First-principles data

Li₃LuI₆ (C2) by r2SCAN+rVV10 -> density 4.92 g cm⁻³, energy relative to competing phases 2 meV/atom, E_coh 3.25 eV/atom
Ba₂Sb(10-10) surface (P6₃/mmc) by r2SCAN+rVV10 -> surface energy 0.50 J/m²
Na₃SbS₄ (Cmc2₁) by DFT (r2SCAN) -> V/N 23.3 Å³ per atom [observed: Na3SbS4 (P-421c): volume = 23.39 Å³/atom (diffraction)]
α-CsPbI₃ (Pm-3m) by r2SCAN+rVV10 -> formation enthalpy -1.14 eV/atom [observed: CsPbI3 (Pnma): formation enthalpy = -538.9 kJ/mol, or -1.117 eV/atom (solution calorimetry in DMSO)]
MgZnO₂ (P3m1) by DFT (r2SCAN) -> formation enthalpy -2.25 eV/atom
SnGeO4 (P21/c) by hybrid DFT (HSE06) -> computed smallest valence-to-conduction band separation at the same k-point 3.13 eV
Ca2LaPt (Pnma) by DFT (PBE) -> V/N 31.7 Å³ per atom
GeF3(NMe2), 200 °C by B3LYP-D3(BJ) saddle energies with OrbMol vibrations in transition-state theory and a hole-coating simulation -> log10 of the saturation exposure for the hole, in Pa·s 3.39, decimal logarithm of the fractional coverage on the more slowly coated surface -0.36
HgTaSeS(0001) surface (P3m1) by r2SCAN+rVV10 -> surface energy 0.25 J/m²
RbPbF₃ (R3c) by DFT-LDA -> density 6.12 g cm⁻³
AlF₃(10-10) surface (P6/mmm) by r2SCAN+rVV10 -> surface energy 0.73 J/m²
KCuMn₂O₆ (P-31m), neutral oxygen vacancy defect (Vac_{O}), O-rich by r2SCAN+U -> E_f 2.67 eV
Ba2PdF6 (Cmce) by r2SCAN+rVV10 -> magnetic moment per atom 0.00 μ_B/atom
Ni₂Ga₂Ge (P-3m1) by DFT (r2SCAN) -> formation enthalpy -0.30 eV/atom
BP with 15% BAs, doped with 10^20.4 cm⁻³ Be, grown at 725 °C with anion share 0.6 by r2SCAN -> acceptor ionization energy 0.0687 eV
SrPtCd(001) surface (Pnma) by DFT (PBE) -> workfunction 2.64 eV
Pt/Co₂/Pd₁ stack under −2.5% strain by spin-polarised PBEsol -> E_vac − EF 5.00 eV, work of separation of the capping layer 4.68 J/m²
HfN-gated HfO₂/SiO₂ bilayer (1.8 nm/0.7 nm) containing 1 cap-plane Zr along with 3 O-plane and 4 contact-plane vacancies by PBEsol rigid separation -> W_sep 8.48 J/m²
Ra₂Sc₂O₅ (Ima2) by DFT (r2SCAN) -> formation enthalpy -3.31 eV/atom
wurtzite MgTe by hybrid DFT (HSE06) -> computed smallest valence-to-conduction band separation at the same k-point 3.31 eV, computed E_gap with SO coupling 3.03 eV [observed: band gap = 3.49 eV (β, wurtzite, direct)]
NaTl₂YF₆ (Fm-3m) by DFT (r2SCAN) -> magnetic moment per atom 0.00 μ_B/atom
BaAuSi(11-21) surface (P-6m2) by DFT (PBE) -> workfunction 2.92 eV
Cu₃Pd/Ir(111) (T = 35 °C, p = 100 Pa) by PBE -> energy of the most favorable exchange with the second layer 0.83 eV, O + H barrier height 0.89 eV, log10 of the cleaning time in s 1.16
CaIr2Si2 (I4/mmm), (001) surface, another cut by DFT (r2SCAN) -> workfunction 2.12 eV
ZnBe₂N₂ (P-3m1) by hybrid DFT (HSE06) -> formation enthalpy -0.67 eV/atom
CsCu₂ScBr₆ (P1) by r2SCAN+rVV10 -> computed smallest valence-to-conduction band separation at the same k-point 2.33 eV
Mo2SCl2 (Cmcm) by hybrid DFT (HSE06) -> computed smallest valence-to-conduction band separation at the same k-point 1.86 eV
Si(111) surface with 2/3 ML of H and 1/3 ML of Br at a strain of −1.5% by r2SCAN -> ionisation potential 5.14 eV, vacuum level relative to the conduction band minimum 4.52 eV
Sb in Cu at 365 °C and −1.5 GPa by DFT (PBEsol) (remark: positive pressure is hydrostatic tension) -> binding energy of the solute–vacancy pair 0.483 eV, jump attempt frequency 3.22 THz
Ba₂ZrSnO₆ (Fm-3m) by DFT (r2SCAN) -> formation enthalpy -3.06 eV/atom
ThRhGe₃(110) surface (I4mm) by r2SCAN+rVV10 -> surface energy 1.34 J/m²
Y₂CoGe₂(001) surface (C2/m) by PET-MAD -> transition-state energy for NH₃ dissociation (MLIP energies and geometries) -0.30 eV, machine learning force field (MLFF) energy of nondissociative NH₃ adsorption at MLFF-relaxed geometries -1.16 eV, NH₃ dissociation final-state energy EFS (adjacent fragments, ML potential energies and geometries) -1.03 eV